{"formula": "Ba₂InGaO₅", "sg": "Cm, monoclinic", "xc": "mBJ", "m_e* [m₀]": 0.45}
{"formula": "SrAuP", "sg": "P6₃/mmc, hexagonal", "xc": "PBEsol", "volume per atom [Å³ per atom]": 22.5}
{"formula": "CrPt₆Cu", "sg": "Fm3̄m, cubic", "case": "external pressure of 6 GPa", "xc": "PBEsol", "lattice constant a [Å]": 7.638, "density ρ [g/cc]": 19.17, "⟨d_NN⟩ [Å]": 2.700, "smallest first-neighbour distance of chromium [Å]": 2.700, "distance from chromium to the furthest atom in its first coordination sphere [Å]": 2.700, "volumetric strain [%]": -2.152}
{"formula": "Nb3Mo5", "sg": "Imm2", "xc": "PET-OMAD-S (machine-learned potential)", "remark": "without LO-TO splitting", "ω_max(Γ) [1/cm]": 255}
{"formula": "double perovskite Cs2NaScCl6", "sg": "Fm-3m", "xc": "PBEsol+U+D3(BJ)", "remark": "doubtful", "m_e* [m₀]": 2.16}
{"formula": "C₂₂H₁₂S₂", "sg": "P2₁, monoclinic", "case": "external pressure of 2 GPa", "xc": "rVV10", "hole effective mass (harmonic mean over directions) [m₀]": 1.907}
{"formula": "CuMn2O4", "sg": "Fd-3m", "case": "spins tetrahedral", "xc": "WC", "density of states N(E) averaged over approximately E_F ± 0.4 eV [states/eV per atom]": 0.644, "maximum spin magnetic moment on a single atom [Bohr magnetons]": 2.190, "ΔE vs. the calculation with initially parallel spins [meV per Mn atom]": 96.53}
{"formula": "Co₂Ag₂Ni", "sg": "I4mm, tetragonal", "xc": "HSE03", "calculated band gap [eV]": 0.00}
{"formula": "TaNbB₃", "sg": "Amm2, orthorhombic", "case": "uniaxially strained by +0.5% along [010]", "xc": "MACE-MPA-0 (machine-learned potential)", "volume per atom [Å³ per atom]": 10.2}
{"formula": "Ga₃AlN₄", "sg": "P3m1, trigonal", "case": "uniaxially strained by +0.8% along [0001]", "xc": "HSE06@PBE", "calculated minimum direct band gap [eV]": 3.504, "measured": "Ga3AlN4 (alloy, P63mc): band gap 3.95 eV (film, 106 nm, 300 K, spectroscopic ellipsometry)"}
{"formula": "PtCu₂Al", "sg": "P4/mmm, tetragonal", "xc": "MACE-MPA-0 (machine-learned potential)", "C44 [GPa]": 84.69, "ν_H": 0.342, "speed of sound (longitudinal, polycrystalline) [km/s]": 4.767, "polycrystalline transverse sound velocity [km/s]": 2.337, "θ_D^el [K]": 329.8}
{"formula": "HfGa2-type TiAl₂", "case": "ε_biax = +1.5% in the (001) plane", "xc": "r2SCAN", "density of states N(E) averaged over approximately E_F ± 0.4 eV [states/eV per atom]": 0.422, "E(ε) − E(0) [meV/atom]": 5.064, "mean in-plane stress σ_∥ (positive = tensile) [GPa]": 3.510}
{"formula": "In₅GaAs₃Sb₃", "sg": "Pmm2, orthorhombic", "xc": "mBEEF", "remark": "doubtful: it includes the strain energy of another functional's geometry", "formation energy from the elements [eV/atom]": -0.24}
{"formula": "PbZnSnS₃", "sg": "P3m1, trigonal", "case": "in the PbCdSnS₃ lattice", "xc": "HSE06", "calculated minimum direct band gap [eV]": 0.790}
{"formula": "Au₄CuGa", "sg": "Cmmm, orthorhombic", "xc": "r²SCAN+rVV10", "density of states N(E) averaged over approximately E_F ± 0.2 eV [states/eV per atom]": 0.302}
{"formula": "PrSCl", "sg": "P4/nmm", "case": "+3.6% shear strain between [110] and [001]", "xc": "HSE06", "calculated band gap [eV]": 1.70}
{"formula": "Ba₂MnB₂O₆", "sg": "C2/m, monoclinic", "case": "antiferromagnetic order between adjacent (001) planes", "xc": "LDA+U", "net spin moment [Bohr magnetons per atom]": 0.00}
{"formula": "Sc₂AlNbO₇", "sg": "C2/m, monoclinic", "case": "ordered, space group C2/m, 0% unlike pairs", "xc": "r2SCAN", "volume per atom [Å³ per atom]": 13.3}
{"formula": "TaFeCo4", "sg": "F-43m", "case": "on the lattice of HfFeCo4", "xc": "HISS", "calculated band gap [eV]": 0.00}
{"formula": "ZnSn₂HgSe₄", "sg": "P2/m, monoclinic", "xc": "PET-OMat-S (machine-learned potential)", "formation energy from the elements [eV/atom]": -0.32}
{"formula": "CoNiP", "sg": "P4/nmm, tetragonal", "case": "ε_biax = +3% in the (100) plane", "xc": "WC", "remark": "doubtful: the average over energy may be far from the value at the Fermi level itself, and can even change the other way", "density of states N(E) averaged over approximately E_F ± 0.2 eV [states/eV per atom]": 0.267}
{"formula": "CsRbMg₂Bi₂", "sg": "P4mm, tetragonal", "xc": "r2SCAN", "θ_D^el [K]": 145.8}
{"formula": "Y6PdIn2", "sg": "P-62m", "xc": "PBEsol", "volume per atom [Å³ per atom]": 26.8}
{"formula": "ReNiSn", "sg": "F4̄3m, cubic", "xc": "PBEsol", "volume per atom [Å³ per atom]": 16.7}